First-principles data

r²SCAN run on tetragonal IrO4Sr2 (I4/mmm, no. 139) (remark: the magnetic order is undecided) finished: magnetization M = 0.14 μB/atom [experimental value: IrO4Sr2 (I41/acd): saturation moment per atom 0.0071 μB (polycrystal, 5 K, weak ferromagnet, value at 70 kOe, magnetometry)]
r2SCAN+rVV10 run on BaY2O2 (I4/mmm) finished: magnetization M = 0.00 μB/atom
r²SCAN run on tetragonal ClSbSr2 (I4_1/amd, no. 141) finished: shear modulus of elasticity = 18 GPa, tensile modulus = 45 GPa
HSE06 run on tetragonal CuGaGeS4 (I-4, no. 82) finished: ω_max(Γ) in HSE06 without LO-TO splitting = 394 cm-1, HSE06 IIR of the most intense line = 665 km/mol per formula unit, total IR intensity per unit volume (HSE06) = 12.88 km/mol per Å³, HSE06 intensity of the strongest IR band as a share of the total IR intensity = 36 %, HSE06 frequency of the most intense IR mode = 348 cm-1
r2SCAN, by a search for non-collinear orders run on orthorhombic NiNpRu (Imma, no. 74) finished: net magnetisation with non-collinear spins allowed = 0.00 μB per formula unit
optB86b-vdW run on S (P3221) finished: atomic volume = 23.6 A^3/atom [experimental value: S (Fddd): volume 25.52 Å³/atom (diffraction)]
r²SCAN run on tetragonal ordered CdSn0.5Si0.5P2 (I-4, no. 82) finished: r2SCAN λep at a hole doping of 0.05 h⁺/atom = 0.34, logarithmic average phonon frequency ω_log at 0.05 holes per atom in r2SCAN = 18.4 meV, superconducting Tc from an anisotropic r2SCAN calculation at a hole concentration of 0.05 per atom = 0.3 K, r2SCAN superconducting transition temperature at a doping of 0.05 holes per atom = 0.2 K
r2SCAN+rVV10 run on chalcopyrite AgAlS2 finished: heat of formation = -0.90 eV atom⁻¹